Computed values

Li5MgPd3GeSb2 (#44)
functional: r2SCAN+rVV10
density: 6.23 g/cm³
energy above the convex hull of competing phases: 50 meV/atom
crystal binding energy relative to isolated atoms: 3.37 eV atom⁻¹
total density of states (TDOS) at EF: 0.31 per eV per atom

titanium beryllium carbide (Ti2Be2C3) (#194), (20-21) facet
functional: r²SCAN
γ_surf: 2.30 J/m2

magnesium rhodium boride (Mg2Rh2B) (#65)
functional: r²SCAN
density: 6.28 g/cm³
energy above the convex hull of competing phases: 174 meV/atom
crystal binding energy relative to isolated atoms: 4.48 eV atom⁻¹
total density of states (TDOS) at EF: 0.34 per eV per atom

samarium gallium sulfide (SmGaS3) (#62)
functional: r²SCAN
shear modulus of elasticity: 34 GPa
Young's modulus: 83 GPa

cadmium iodide (CdI) (#194), temperature: 600, bands: hse06, carriers: holes, doping: 19
functional: phonons at Γ and the response to a field (r2SCAN+rVV10)
DC dielectric constant specified in the AMSET settings: 8.2
effective polar phonon frequency in energy units: 14 meV

CsCl-type MgRh (#221)
functional: r²SCAN
ρ(300 K) for 8 nm × 8 nm wire from r2SCAN: 12.3 micro-ohm cm

Li-Ni-Ir-Zn compound Li2NiIr2Zn (#8)
functional: r²SCAN
remark: the magnetic order is undecided
magnetic moment: 0.11 μ_B/atom

iron cobalt aluminum silicide (Fe4CoAlSi4) (#99)
functional: r²SCAN
bulk modulus: 249 GPa

hafnium indium gallium carbide (Hf4InGaC2) (#160), (0001) facet
functional: r²SCAN
γ_surf: 1.77 J/m2

LaN (Imm2)
functional: r2SCANh
magnetic moment: 0.00 μ_B/atom

Rb2CN2 (#71)
functional: r2SCAN+rVV10
density: 2.96 g/cm³
energy above the convex hull of competing phases: 31 meV/atom
crystal binding energy relative to isolated atoms: 4.37 eV atom⁻¹

Ba-Ca-Bi compound Ba2CaBi2 (#62), temperature: 300
functional: Boltzmann equation in PET-MAD, on a structure that the potential relaxed and DFT didn't
Tr(κL)/3 at 300 K (BTE, ML interatomic potential): 0.49 W/(m·K)
maximum directional lattice thermal conductivity κ_lat at T = 300 K (BTE with MLIP force constants): 0.62 W/(m·K)
LTC in the most thermally resistive direction at 300 K from the phonon Boltzmann equation with MLIP force constants: 0.38 W/(m·K)
lattice thermal conductivity anisotropy ratio κ_max/κ_min at 300 K (BTE, machine-learned potential): 1.64
κL,avg (300 K, isotopically pure, BTE, MLIP): 0.50 W/(m·K)
average phonon linewidth-to-frequency ratio at 300 K from the Boltzmann transport equation with a machine-learned interatomic potential: 3.10 %

tantalum rhenium carbide (Ta4ReC4) (#87), spin-orbit: if heavy
functional: Eliashberg theory (on r2SCAN's linear response, with PBEsol's spin-orbit correction)
ξ_clean (r²SCAN, incl. spin-orbit coupling correction, if any): 70 nm
relative width of the superconducting gap distribution on the Fermi surface in r2SCAN, with any spin-orbit coupling correction: 24 %
λ⟨ω²⟩ (r2SCAN, with any SOC correction): 918 meV²

Sc2NS (R-3m)
functional: r²SCAN
density: 3.93 g/cm³
energy above the convex hull of competing phases: 40 meV/atom
total density of states (TDOS) at EF: 0.36 per eV per atom

titanium vanadium oxide (TiV2O7) (#205)
functional: r2SCAN+U
magnetic moment: 0.00 μ_B/atom

potassium barium copper antimonide (KBaCu2Sb2) (#164), (0001) facet
functional: r2SCAN+rVV10
vacuum work function: 1.65 eV

SmNbO4 (C2/c)
functional: HSE06
remark: 4f levels left out
computed band gap Eg: 5.25 eV
experiment: band gap 4.95 eV (monoclinic fergusonite, powder, UV-vis diffuse reflectance)

MnGe2O5 (#62)
functional: HSE06
magnetic moment: 0.00 μ_B/atom

beryllium chloride (BeCl2) (#122)
functional: r2SCAN+rVV10
shear modulus of elasticity: 18 GPa
Young's modulus: 42 GPa

KTaSe3 (P63/mmc), (21-30) surface
functional: r2SCAN+rVV10
γ_surf: 0.24 J/m2

Ca-Y-Ni-Bi compound CaY4Ni2Bi (#140)
functional: r²SCAN
Fermi velocity vF: 2.18 10⁵ m/s

MgCuBe4 (F-43m)
functional: PBEsol
electrical resistivity due to phonon scattering at 300 K along the least resistive direction: 12.39 micro-ohm cm
electrical resistivity anisotropy ratio (max/min): 1.00
phonon-limited electrical resistivity at 77 K from the Ziman formula: 0.65 micro-ohm cm
temperature coefficient of the phonon-limited resistivity at 300 K: 0.514 % per K
Drude relaxation time at 300 K: 14.0 fs
ħω_p (PBEsol): 5.32 eV

potassium thallium phosphide (K2TlP7) (#9), (111) facet
functional: r2SCAN+rVV10
γ_surf: 0.32 J/m2

Ba4SrRh2Pd2Ge4H5F (Imm2)
functional: r²SCAN
shear modulus of elasticity: 25 GPa
Young's modulus: 65 GPa